Calculated properties

Q: What does SevenNet-0 (machine-learned potential) give for V3Rh2Pt [P4/mmm]?
A: The formation energy is -0.42 eV per atom.

Q: What does DFT-LDA give for Sr2MgPbS4 [P2/m]?
A: The formation energy is -1.76 eV per atom.

Q: What does rVV10 give for NbMo3S4Se2Te2 [P3m1]?
A: The formation energy is -0.70 eV per atom.

Task: estimate the r2SCAN meta-GGA result for HgMgZnS3 [Cm].
Answer: formation energy -0.94 eV per atom

Q: What does DFT (PBEsol) give for TiCoAl2 [P4/mmm]?
A: The formation energy is -0.40 eV per atom.

Task: estimate the HSE06 hybrid DFT result for W4TiC5 [Amm2].
Answer: formation energy -0.14 eV per atom

Task: estimate the r2SCAN+D3(BJ)-ATM result for ZrTi2CuCd2 [I4/mmm].
Answer: formation energy -0.07 eV per atom

Task: estimate the optB86b-vdW result for Ga2AlPTe3 [Cm] (remark: doubtful: it includes the strain energy of another functional's geometry).
Answer: formation energy -0.34 eV per atom

Q: What does DFT-LDA give for TiCu4Al [F-43m]?
A: The formation energy is -0.13 eV per atom.

Q: What does DFT (PBEsol) give for BeCu2GeSeS3 [Cm]?
A: The formation energy is -0.49 eV per atom.

Q: What does r2SCAN meta-GGA give for PbV2O6 [P-31m]?
A: The formation energy is -2.24 eV per atom.
In experiments on PbV2O6 (Pnma), the formation enthalpy is -1842 kJ/mol (room-temperature solution calorimetry).

Task: estimate the r2SCAN meta-GGA result for orthorhombic CrB.
Answer: formation energy -0.41 eV per atom
In experiments on it, the formation enthalpy is -75.4 kJ/mol (orthorhombic).